Computed values

ZnHfO3 in R3c
functional: DFT (r2SCAN)
theoretical density: 8.40 g cm⁻³
energy above the convex hull of competing phases: 64 meV per atom
cohesive energy of the solid: 6.14 eV atom⁻¹

orthorhombic CoPS in Pca2$_1$, No. 29
functional: DFT (r2SCAN)
theoretical density: 5.13 g cm⁻³
energy above the convex hull of competing phases: -90 meV per atom
cohesive energy of the solid: 4.30 eV atom⁻¹
measured: CoPS (pyrite-type derivative, tetragonal): density = 5.08 g/cm³ (298 K, X-ray density)

cubic CsLiSO$_4$ in F$\bar{4}$3m, No. 216
functional: DFT (r2SCAN)
theoretical density: 3.29 g cm⁻³
energy above the convex hull of competing phases: 11 meV per atom
cohesive energy of the solid: 4.42 eV atom⁻¹

PdPtSe2 in P42/m
functional: DFT (r2SCAN)
net spin moment: 0.00 μB per atom

Li2SiF6 in P21212
functional: hybrid DFT (HSE06)
ΔE$_f$: -3.28 eV atom⁻¹
measured: Li2SiF6 (P321): formation enthalpy = -704.4 kcal/mol, or -3.394 eV/atom (298 K)

monoclinic Si$_3$O$_4$(OH)$_4$ in C2, No. 5
functional: r²SCAN+rVV10
net spin moment: 0.00 μB per atom

orthorhombic CsAgBTe$_2$ in C222, No. 21
functional: r²SCAN+rVV10
ΔE$_f$: -0.32 eV atom⁻¹

triclinic Li$_4$P$_4$O$_8$N$_4$H$_4$·4H$_2$O in P$\bar{1}$, No. 2
functional: diffusion Monte Carlo on cohesion (with LDA's fixed nodes)
cohesive energy E$_{coh}$ from diffusion quantum Monte Carlo: 4.33 eV atom⁻¹

rhombohedral (PH$_3$F)(BF$_4$) in R3, No. 146
functional: HSE06+D3
ΔE$_f$: -1.88 eV atom⁻¹

monoclinic Tl$_2$MnO$_3$ (thallium manganese oxide) in C2/c, No. 15
functional: r²SCAN+U
atomic volume: 16.6 Å^3/atom

monoclinic LiAlTe$_2$ (lithium aluminum telluride) in Cc, No. 9
functional: r²SCAN+rVV10
ΔE$_f$: -0.82 eV atom⁻¹

hexagonal ZrFe$_6$Ge$_6$ (zirconium iron germanide) in P6/mmm, No. 191
functional: DFT (r2SCAN)
computed bandgap: 0.00 eV

orthorhombic TlAlSiO$_4$ in Pnma, No. 62
functional: DFT (r2SCAN)
ΔE$_f$: -2.71 eV atom⁻¹

monoclinic Cs$_2$GeIF$_5$ in P2, No. 3
functional: r²SCANh
computed smallest direct gap: 3.85 eV
theoretical density: 3.66 g cm⁻³
energy above the convex hull of competing phases: 80 meV per atom

rhombohedral MgHf$_5$V$_4$F$_{30}$ (magnesium hafnium vanadium fluoride) in R$\bar{3}$, No. 148
functional: r²SCAN+U
rigidity modulus: 19.7 GPa
Young's modulus of elasticity: 33 GPa

orthorhombic TiPt intermetallic in Pnma, No. 62
functional: PBEsol, at 300 K with vibrations
PBEsol volume at room temperature including vibrational effects: 15.39 Å^3/atom
measured: TiPt (Pm-3m): volume = 16.26 Å³/atom (diffraction)